Calculated properties

Compound, Symmetry, Case, Functional, Remark, Result, measured
La2CrAlO6, P4/mmm, -, r2SCAN, not the ground state, C33 395.0 GPa; C44 128.0 GPa; largest local magnetic moment (spin contribution) 2.441 Bohr magnetons; isotropic Poisson ratio (VRH) 0.238; aggregate compressional wave velocity VP 7.579 km/s; transverse sound velocity vt of the polycrystalline aggregate 4.442 km/s, -
tetragonal Na₅CuO₂Te, "P4/mmm, no. 123", "+2.4% shear, axes [100] and [001]", PBEsol, -, theoretical electronic band gap 1.42 eV, -
In2Al2STe3, P3m1, +1% biaxial strain in the (0001) plane, r2SCANh, -, theoretical electronic band gap 1.21 eV, -
tetragonal Li₄ZrS₄, "I-42m, no. 121", -, SevenNet-0 (machine-learned potential), -, ΔEf -1.29 eV per atom, -
Ag3Ga2InSeS5, P1, -, HSE06, -, ΔEf -0.60 eV per atom, -
monoclinic KH₂PO₃S, "Cm, no. 8", under biaxial strain of +2% in the (001) plane, PBEsol, -, lattice parameter along the a axis 6.620 Å; b-axis length 6.380 Å; c-axis lattice parameter 5.866 Å; D_calc 2.167 g/cc; nearest-neighbor distance averaged over all atoms 1.507 Å; d_min(H–first shell) 1.051 Å, "KH2PO3S (Cm): a = 6.549, b = 6.317, c = 5.894 Å (293 K, X-ray diffraction, on the paper's own axes)"
orthorhombic Ta₂NbIr₃In₃, "Amm2, no. 38", -, LDA, -, N(E) within ~0.2 eV of EF 0.432 states/eV per atom, -
rhombohedral In₆AlAs₆P, "R3m, no. 160", "-3% biaxial strain in (0001), no Poisson relaxation", HSE06, -, nearest-neighbor distance averaged over all atoms 2.525 Å; d_min(As–first shell) 2.488 Å; first-shell As bond distance (max.) 2.612 Å, -
RbHgNO3Cl2, P63/mmc, -, PBEsol, -, cell volume per atom 20.7 Å^3/atom, -
rhombohedral PbGe₃Te₄, "R3m, no. 160", under 2 GPa, MS2, -, theoretical direct band gap 0.236 eV, -
monoclinic Cd₂Zn₄S₂TeSe₃, "Cm, no. 8", -, r2SCAN, -, theoretical direct band gap 1.290 eV, -
orthorhombic Sc₂MnTeO₈, "Cmmm, no. 65", AFM stacking of FM (010) layers, HSE06, -, largest local magnetic moment (spin contribution) 3.009 Bohr magnetons; median energy of optical transitions 7.917 eV, -